Q: What does r2SCAN+rVV10 give for tetragonal Mn2Ni3P3 (I4/mmm)?
A: The ΔH_f is -0.57 eV per atom.

Task: estimate the GGA-PBE result for tetragonal Ca2NiN2 (I4/mmm).
Answer: ΔH_f -0.66 eV per atom

Task: estimate the r²SCAN result for orthorhombic TlLaHf2S6 (Pmc2_1).
Answer: ΔH_f -1.77 eV per atom

Q: What does r2SCAN+rVV10 give for AcSe (P63/mmc)?
A: The ΔH_f is -2.15 eV per atom.

Task: estimate the GGA-PBE result for tetragonal Li2WO4 (I-42d).
Answer: ΔH_f -2.27 eV per atom
Experiment gives Li2WO4 (trigonal, R-3) a formation enthalpy of -1604 kJ/mol.

Task: estimate the r2SCAN+U+rVV10 result for trigonal FeF2 (P-31m).
Answer: ΔH_f -2.49 eV per atom
As measured, FeF2 (P42/mnm) has a formation enthalpy of -703 kJ/mol, or -2.43 eV/atom (298 K).

Task: estimate the r2SCAN+U result for MnFe2TcO6 (R32).
Answer: ΔH_f -1.76 eV per atom

Q: What does r2SCAN+rVV10 give for orthorhombic CsVF6 (Cmc2_1)?
A: The ΔH_f is -3.12 eV per atom.

Task: estimate the r²SCAN result for rutile-type CoF2.
Answer: ΔH_f -2.24 eV per atom
In the lab, CoF2 (P42/mnm) shows a formation enthalpy of -671.5 kJ/mol (298.15 K).

Q: What does r2SCAN+rVV10 give for tetragonal ZnGa2Se4 (P-42m)?
A: The ΔH_f is -0.75 eV per atom.

Q: What does r²SCAN give for monoclinic Cs2BiBS4 (C2/m)?
A: The ΔH_f is -0.95 eV per atom.

Q: What does r2SCAN+U give for MnFe2O4 (P2/m)?
A: The ΔH_f is -1.67 eV per atom.
Experimentally, MnFe2O4 (cubic, Fd-3m) has a formation enthalpy of -1226 kJ/mol, or -1.815 eV/atom (298 K).

Task: estimate the r2SCAN+rVV10 result for orthorhombic Na2NiBr4 (Cmmm).
Answer: ΔH_f -1.28 eV per atom

Q: What does r²SCAN give for La2MnNbO6 (P21/c)?
A: The ΔH_f is -3.12 eV per atom.

Task: estimate the r2SCAN+U+rVV10 result for monoclinic MnSbF8 (C2/c).
Answer: ΔH_f -2.52 eV per atom

Task: estimate the r²SCAN result for orthorhombic La6OsInPb (Immm).
Answer: ΔH_f -0.41 eV per atom

Q: What does r²SCAN give for Mn2Fe2O5 (C2/m)?
A: The ΔH_f is -1.79 eV per atom.

Q: What does r2SCAN+U give for monoclinic LiNiFeV2O8 (Cm)?
A: The ΔH_f is -2.09 eV per atom.

Task: estimate the r²SCAN result for monoclinic Na4FeO3 (Cc).
Answer: ΔH_f -1.40 eV per atom
In the lab, it shows a formation enthalpy of -1206 kJ/mol (298 K, acid solution calorimetry).

Q: What does r²SCAN give for hexagonal NaPt2AlO6 (P6_3/mcm)?
A: The ΔH_f is -1.48 eV per atom.

Q: What does r2SCAN+rVV10 give for Pb2BiVO6 (P21/c)?
A: The ΔH_f is -1.84 eV per atom.

Task: estimate the r²SCAN result for tetragonal AcRh2P2 (I4/mmm).
Answer: ΔH_f -1.15 eV per atom

Task: estimate the r2SCAN0 result for rhombohedral LiBeF3 (R-3c).
Answer: ΔH_f -3.38 eV per atom
As measured, LiBeF3 (phase not stated) has a formation enthalpy of -394.55 kcal/mol (298 K).

Task: estimate the GGA-PBE result for tetragonal BaLa2FeO5 (I4/mcm).
Answer: ΔH_f -2.67 eV per atom

Task: estimate the r2SCAN+U result for BiGaO3 (Cm).
Answer: ΔH_f -1.64 eV per atom

Task: estimate the GGA-PBE result for tetragonal Si7B (I-42m).
Answer: ΔH_f 0.09 eV per atom

Task: estimate the r²SCAN result for Li4La3Ge4 (Immm).
Answer: ΔH_f -0.76 eV per atom

Q: What does r²SCAN give for triclinic CsCuSe4 (P-1)?
A: The ΔH_f is -0.51 eV per atom.

Task: estimate the r2SCAN+U result for triclinic Cr2O3F (P1).
Answer: ΔH_f -2.34 eV per atom

Task: estimate the r²SCAN result for tetragonal CsMn2F5 (I422).
Answer: ΔH_f -2.79 eV per atom

Task: estimate the r2SCAN+rVV10 result for orthorhombic Cs5V2Cl9 (F222).
Answer: ΔH_f -2.12 eV per atom

Q: What does r2SCAN+U give for rhombohedral InAsF6 (R-3m)?
A: The ΔH_f is -2.27 eV per atom.